{"formula": "Mg₂ZnSi", "sg": "Amm2", "case": "(010) slab, t_film = 5.8 Å", "xc": "PBEsol", "surface energy [J/m2]": 0.99}
{"formula": "MnB2TiO6", "sg": "R-3", "case": "Al substituting for B, 7.14% Al", "xc": "AK13", "computed widest gap near the Fermi level [eV]": 1.881, "computed gap between filled and empty levels [eV]": 1.881}
{"formula": "SrMg₂Au", "sg": "Cmcm", "xc": "MACE-MPA-0 (machine-learned potential)", "energy of formation [eV/atom]": -0.48}
{"formula": "CdAt3", "sg": "C2", "case": "neutral At vacancy (site 2 of 4), 32-atom cell", "xc": "r²SCAN", "net spin moment of the cell [μB]": 1, "largest spin moment on one atom [μB]": 0.170}
{"formula": "scheelite-type strontium tungstate", "xc": "HLE16", "computed smallest direct gap [eV]": 4.413}
{"formula": "TiVMoCo", "sg": "P4mm", "case": "Al substituting for Co, on 1 of 8 sublattice sites", "xc": "r²SCAN", "density of states within about 0.4 eV of the Fermi level [states/eV per atom]": 0.811, "spin polarisation near the Fermi level [%]": 19.02, "net spin moment of the cell [μB]": 3.498, "largest spin moment on one atom [μB]": 1.410}
{"formula": "Sr₂Pt₂GaAl", "sg": "Ibam", "xc": "PBEsol", "elastic Debye temperature [K]": 172.4}
{"formula": "β-MoGe2", "sg": "I4/mmm", "experiment": "MoGe2 (Pnma): volume 15.65 Å³/atom (diffraction)", "xc": "PBEsol", "volume [Å³/atom]": 14.8}
{"formula": "ZrPdAg", "sg": "P63/mmc", "xc": "EAM (force field)", "bulk modulus [GPa]": 144}
{"formula": "AuAgS₄", "sg": "P2/c", "case": "neutral Ag vacancy, 24-atom cell, chemical potentials of the pure elements", "xc": "r²SCAN", "defect formation energy [eV]": 0.90}
{"formula": "SrTiF₅", "sg": "C2/c", "xc": "AM05", "largest spin moment on one atom [μB]": 0.921}
{"formula": "Mn₂CoCu₃Ni₂", "sg": "Fmmm", "xc": "BEEF-vdW", "net moment [μB/atom]": 1.23}
{"formula": "Sr₂Ca₂MgIn₃", "sg": "R3m", "xc": "HSE12s+SOC", "computed band gap [eV]": 0.00}
{"formula": "HfTiNi₂Cu₂Ga₂", "sg": "P-4m2", "case": "neutral Hf on the Cu site, 32 atoms per supercell", "xc": "r²SCAN", "largest shift of a host atom [Å]": 0.141}
{"formula": "Zr₄PtIn₃", "sg": "P4/mmm", "xc": "vdW-DF2", "density of states within about 0.4 eV of the Fermi level [states/eV per atom]": 0.770}
{"formula": "Mn₆B₂Si", "sg": "Immm", "case": "Ni substituting for Mn (3-fold site), on 1 of 24 sublattice sites", "xc": "HSEsol", "remark": "doubtful: the cells may be in different spin or electronic states, so their differences needn't come from the stated change", "net spin moment of the cell [μB]": 63.57}